Crystal; Space group; Case; Functional; Result; lab value
melilite-type Ba2Ge2OS6Zn; -; -; r2SCAN; highest polar LO phonon frequency 700 cm-1; -
MgTa2O6 (magnesium tantalum oxide); P321, #150; -; r2SCAN; "high-frequency dielectric constant 4.79; ionic contribution to the dielectric constant 29.3; refraction index 2.19; birefringence δ 0.125; electronic zero-frequency reflectivity R(0) 0.139; electronic polarizability volume 13.2 Å³ per formula unit"; MgTa2O6 (P42/mnm): refractive index 2.07 (in the basal plane, direct focusing in a polarizing microscope)
AgAsS2; R-3, #148; -; r2SCAN; "average phonon frequency of the Ag atoms 64 cm-1; average phonon frequency of the As atoms 163 cm-1; average phonon frequency of the S atoms 230 cm-1"; -
ReSTe; F-43m, #216; holes; HSE06+SOC; "absolute Seebeck coefficient S(T = 300 K) at doping level N = 1e+18 cm⁻³ 421 uV/K; absolute Seebeck coefficient S(T = 300 K) at doping level N = 1e+19 cm⁻³ 228 uV/K; absolute Seebeck coefficient S(T = 300 K) at doping level N = 1e+20 cm⁻³ 76 uV/K"; -